Simulation summary

When tetragonal SrC2 [I4/mmm] (-1% uniaxial strain along [110]) is calculated with PBE, the energy relative to the unstrained structure is 0.609 meV atom⁻¹ and the stress along the uniaxial loading direction (positive for tension) is -0.893 GPa.
We ran PBEsol on VZrTi2N2 [Amm2] and found that its near-Fermi-level density of states (DOS, window half-width ≈ 0.2 eV) is 0.540 states/eV per atom, its unscreened plasma energy averaged over polarisation directions is 3.322 eV and its orientation-averaged ρλ product is 15.10 10⁻¹⁶ Ω m².
When rock-salt lead selenide (pressurized to 4 GPa) is calculated with r2SCAN+rVV10, the cell volume per atom is 27.2 Å³/atom. When PbSe (Fm-3m) at ambient pressure is measured, the volume is 28.67 Å³/atom (298 K, diffraction).
We ran PET-OMAD-S (machine-learned potential) on NaCl-type lanthanum monosulfide (under biaxial strain of +2% in the (001) plane, other dimensions fixed) and found that its energy relative to the unstrained structure is 16.53 meV atom⁻¹ and its average in-plane stress (tensile positive) is 4.617 GPa.
When B3 zinc oxide (pressurized to 6 GPa) is calculated with PBEsol, the cell volume per atom is 11.3 Å³/atom. Measurements on ZnO (P63mc) at ambient pressure find a volume of 11.90 Å³/atom (298 K, diffraction).
When MgCdSe2 [P-4m2] is calculated with PBE0@PBE, the computed min. direct gap is 3.108 eV.
When MgZnO2 [P-6m2] (-3% (0001) biaxial strain) is calculated with PBEsol+U, the computed min. direct gap is 2.888 eV. In the lab, MgZnO2 (alloy, P63mc) shows a band gap of 4.5 eV (film).
We ran PBEsol on WMoC [I41md] and found that its crystal density is 13.32 g cm⁻³, its mean distance to the closest neighbouring atom is 2.064 Å, its a is 4.271 Å, its lattice parameter c is 7.981 Å and its average nearest-neighbor distance at the 3-coordinate W site is 2.114 Å.
We ran revTPSS on B2NAs [P-4m2] and found that its ΔE_f is 0.11 eV/atom.
We ran LAK on Sc3AlN4 [I4/mmm] (+0.5% (001) biaxial strain) and found that its computed min. direct gap is 0.994 eV.
We ran vdW-DF-cx on SnSi3 [P3m1] (-2.4% (0001) biaxial strain) and found that its energy relative to the unstrained structure is 14.93 meV atom⁻¹ and its average in-plane stress (tensile positive) is -4.250 GPa.
We ran PET-OMat-S (machine-learned potential) on ε-tantalum nitride [P-62m] (+3% shear, axes [11-20] and [1-100]) and found that its energy relative to the unstrained structure is 5.232 meV atom⁻¹ and its shear stress τ is 4.645 GPa.